First-principles data

When H in an interstitial position (H(i)) in rhombohedral CdHgSSe (R3m) is calculated with the study of a defect in HSE06 (with r2SCAN's lattice and size correction), the E_f(H_i⁺, E_F = E_VBM) from HSE06 referenced to H2(g) is 0.22 eV. When orthorhombic Ac2Ir (Pnma) is calculated with r2SCAN, the volume per atom is 38.4 Å3/atom. We ran the study of a defect in DD-RSH-CAM (on r2SCAN's structures) on O on Mg's site in Mg5ZnO6 (C2/m) and found that its distance of the deepest charge transition level from the closer band edge, calculated with DD-RSH-CAM is 3.21 eV. We ran r2SCAN+U on orthorhombic CoO8Sr4Ta (Cmmm) and found that its ΔE_f is -2.95 eV atom⁻¹. We ran an estimate of Ce³⁺'s light (PBEsol ΔSCF and a learned potential's force constants, scaled to measurement) on orthorhombic Ga2N4Sr3 (Pnna) and found that its predicted energy of the 5d–4f luminescence of Ce³⁺ is 2.36 eV. When interstitial Al in Ga4Sb3As (I-42m) is calculated with the study of a defect (r2SCAN+rVV10, against HSE06's band edges), the E_form (mid-gap Fermi level, growth conditions favoring the defect) is 2.65 eV and the energy to form the interstitial from its elemental reservoir at a mid-gap Fermi level is 2.31 eV. When CsBaVSe4 (P21/m) is calculated with r2SCAN+rVV10, the D_calc is 4.64 g/cm^3, the decomposition energy (negative if stable) is -52 meV atom⁻¹ and the atomisation energy per atom is 4.18 eV atom⁻¹. We ran HSE06 on a neutral vacant S site (Va(S)) in orthorhombic Hg2MgSSe2 (Cmc2_1) (S-rich regime) and found that its formation enthalpy is 2.41 eV. We ran r2SCAN on an orthorhombic Co2Sc7Te2(011) slab (Imm2) (remark: on the second side of (011), next to Co and Sc) and found that its E_ads(dissociated H2, adjacent fragments, r2SCAN) is -1.36 eV. When triclinic Ag7F48K24Mg (P-1) is calculated with HSE06, the theoretical band gap is 0.00 eV. When a tetragonal C2Sn3Y7(001) slab (I4/mmm) is calculated with r2SCAN+rVV10, the surface energy σ is 0.77 J/m². We ran RPBE against the same mixture relaxed again on tetragonal CoCuZr4 (P4/mcc) (compare: mixture) and found that its energy above the competing-phase mixture (RPBE) is -18 meV atom⁻¹. When orthorhombic AlCd3CuTe5 (C222_1) is calculated with an optimally tuned hybrid (PBE-based), the optimally tuned short-range exact-exchange fraction is 36.7 % and the spread Ω of the Wannier function used in the optimal tuning is 3.58 Å². We ran r2SCAN+U on tetragonal Ca4MnO5 (I4/m) and found that its net magnetization is 0.00 Bohr magnetons per atom. When orthorhombic RhSi2Y (Cmcm) is calculated with r2SCAN, the net magnetization is 0.00 Bohr magnetons per atom. We ran r2SCAN on triclinic Ca11F12O12Pb (P1) and found that its net magnetization is 0.00 Bohr magnetons per atom. When a tetragonal Au2BaZn2(113) slab (P4/nmm) is calculated with r2SCAN+rVV10, the surface energy σ is 0.91 J/m². We ran r2SCAN on a hexagonal Ag5Na(21-30) slab (P6/mmm) and found that its surface energy σ is 0.79 J/m². When monoclinic CaF5Ni (C2/c) is calculated with r2SCAN, the theoretical band gap is 0.96 eV. We ran r2SCAN on rhombohedral N2O3Zr8 (R-3m) and found that its volume per atom is 14.8 Å3/atom. We ran r2SCAN on cubic Bi7MnNi8Y8 (F-43m) and found that its D_calc is 8.39 g/cm^3, its decomposition energy (negative if stable) is 128 meV atom⁻¹ and its atomisation energy per atom is 4.36 eV atom⁻¹. We ran r2SCAN+rVV10 on the (201) surface of KCd2Sb2 (P4/nmm) and found that its work function is 3.47 eV. We ran r2SCAN, from the Fermi surface on TaRhSi (Pnma) and found that its average plasma frequency is 1.73 eV. We ran PBEsol on a rhombohedral ordered W0.875Mo0.125(11-20) slab (R-3m) and found that its surface energy σ is 3.51 J/m². We ran r2SCAN+rVV10 on the (111) surface of Sc2OsRh (Fm-3m) and found that its work function is 3.82 eV. When Lu2Ru2O7 (Fd-3m) is calculated with r2SCAN+U, the ΔE_f is -2.43 eV atom⁻¹. When monoclinic Li2Pb2S3 (C2/m) is calculated with r2SCAN+rVV10, the D_calc is 5.57 g/cm^3, the decomposition energy (negative if stable) is 36 meV atom⁻¹ and the atomisation energy per atom is 3.66 eV atom⁻¹. When Y as a dilute alloying solute in monoclinic CHf6N5 (C2/m) is calculated with r2SCAN, the dissolution energy of yttrium is -1.93 eV, the solution energy of Y referenced to its chemical potential at saturation is 0.39 eV and the relaxation volume of the Y solute is 4.8 Å3. When W at the Zr position (W(Zr)) in triclinic ordered Hf0.875Zr0.125O2 (P-1) is calculated with the study of a defect in HSE06 (with r2SCAN's lattice and size correction), the depth of the defect donor level from the conduction band edge (HSE06 hybrid functional) is 2.34 eV, the HSE06 defect acceptor level above the VBM is 5.13 eV and the HSE06 depth of the defect's deepest level from the nearer band edge is 2.65 eV. We ran r2SCAN on orthorhombic CsErFeSe3 (Cmcm) and found that its volume per atom is 29.9 Å3/atom. When a monoclinic Al31Bi16RhSb16(11-1) slab (C2) is calculated with r2SCAN+rVV10, the surface energy σ is 0.66 J/m². When tetragonal BiGaSn2 (I-42d) is calculated with PBEsol, the K_0 is 41 GPa.